DFT results

PBEsol predicts that Ag3Cl2Br (I4/mmm) (remark: without LO-TO splitting) has an ω_max(Γ) of 182 cm^-1.
PBEsol predicts that H2CdTiO4 (Pm) has a crystallographic density D_x of 5.001 g/cm3, a mean NN distance of 1.418 Å, a unit cell dimension a of 4.627 Å, a unit-cell parameter b of 3.079 Å, a unit-cell parameter c of 5.274 Å and a β (conventional cell) of 91.09 deg.
PBEsol gives MgPtMnO4 (Imma) (non-spin-polarized) a V/N of 11.1 Å3/atom.
PBEsol gives CdMnTe2 (R3m) (at 1.5 GPa) a V/N of 31.2 Å3/atom.
PBE gives CoNiGe2 (Pmc21) ((100) biaxial strain, ε = -0.75%) a density of states within about 0.2 eV of the Fermi energy of 0.354 states/eV per atom, an elastic strain energy of 0.488 meV atom⁻¹ and a mean in-plane stress σ_∥ (positive = tensile) of -0.944 GPa.
LAK predicts that InVO3 (R3c) (uniaxial strain ε = -2.4% along [0001]) has a magnetization M of 0.40 Bohr magnetons per atom.
SevenNet-0 (machine-learned potential) gives W3CrFe8 (P3m1) (remark: without LO-TO splitting) an ω_max(Γ) of 446 cm^-1.
SevenNet-l3i5 (machine-learned potential) predicts that FeCoGa2 (P4/mmm) has a V/N of 12.1 Å3/atom.
LDA gives TiFePt2Ni4 (Pmmm) a calculated VBM–CBM gap of 0.00 eV.
GFN1-xTB (tight binding) gives SiGe (P-3m1) ((11-20) biaxial strain, ε = +1.6%) (remark: without LO-TO splitting) an ω_max(Γ) of 426 cm^-1. When Si0.5Ge0.5 (diamond-type random alloy, Fd-3m) is measured, the highest zone-centre phonon is 490 cm⁻¹ (film, 300 K, Raman scattering).
PET-MAD-S 1.6 (machine-learned potential) predicts that Sn4SSeTe2 (P2/m) has a B_0 of 44 GPa.
LDA predicts that θ-TaN (P-6m2) has a DOS at the Fermi level of 0.034 states/eV per atom.